Simulation summary

## In₂TaNbO₈ (P2), +2.4% biaxial strain parallel to (010)
PBEsol results
average volume per atom: 12.4 Å^3/atom

## cesium hexafluorosilicate (Fm3̄m)
evGW0+BSE results
lowest direct exciton binding energy: 1.685 eV
n at 589 nm including e–h interaction: 1.406
lab value: refractive index 1.38 (at 589.3 nm)

## Mg₃La₃NiPd₂ (P6̄2m), +2% biaxial strain parallel to (101̄0)
MACE-MPA-0 (machine-learned potential) results
strain-induced change in total energy: 4.766 meV per atom
mean in-plane stress σ_∥ (positive = tensile): 1.541 GPa

## Ga₃Al₄P₆N (R3m)
HSE06 results
computed band gap: 0.66 eV

## Li₂MnSiSe₄ (I4̄)
mBEEF results
computed band gap: 2.59 eV

## Ba₂Y₂O₅ (P4/mmm)
SevenNet-0 (machine-learned potential) results
ΔE_f: -3.07 eV/atom

## Co₄Cu₃ (I4/mmm)
r2SCAN results
net magnetic moment μ: 1.04 Bohr magnetons per atom

## In₄BPAs₄ (Imm2)
r2SCAN results
ΔE_f: -0.12 eV/atom

## CaCoPt2Ga4 (R-3m)
SevenNet-0 (machine-learned potential) results
remark: without LO-TO splitting
maximum zone-center phonon frequency (no LO-TO splitting): 176 1/cm

## Y₃Rh₂Au (P4/mmm)
r2SCAN results
remark: doubtful: it includes the strain energy of another functional's geometry
ΔE_f: -0.91 eV/atom

## Pt₂NiCoAl₆ (P3m1)
r2SCAN results
D_calc: 7.539 g/cm^3
mean nearest-neighbour (NN) spacing: 2.434 Å
cell length a: 4.095 Å
cell parameter along the c axis: 10.16 Å
average Co-site bond length (11 nearest neighbors): 2.550 Å

## Ti₄CrS₄ (I4/m)
PBEsol+DMFT results
max. long-lived d moment (PM state): 0.167 Bohr magnetons
maximum short-time (τ = 0) d-shell moment: 1.713 Bohr magnetons
effective mass enhancement: 1.213

## Be₄CdTe₅ (I4̄m2)
WC results
remark: doubtful: it includes the strain energy of another functional's geometry
ΔE_f: -0.33 eV/atom

## C10H11NTe (P-1)
HSE06+D3(BJ) results
computed direct band gap: 3.802 eV
directionally averaged hole effective mass (harmonic mean): 3.195 m_0

## NaBrF₂ (R3̄m), -2.4% biaxial strain parallel to (0001)
HSE06 results
threshold energy for strong absorption (10 per micrometer): 6.692 eV
power reflection coefficient at 589 nm: 4.887 %
n at 589 nm: 1.568
k at 589 nm: 0.000
n at 193 nm: 1.997
k at 193 nm: 0.035

## Sc₃HfN₄ (Cmmm), ε_[001] = -2%, uniaxial
r2SCAN results
cell length a: 6.402 Å
b-axis length: 9.044 Å
cell parameter along the c axis: 3.121 Å
D_calc: 6.788 g/cm^3
mean nearest-neighbour (NN) spacing: 2.228 Å
shortest N nearest-neighbour distance: 2.213 Å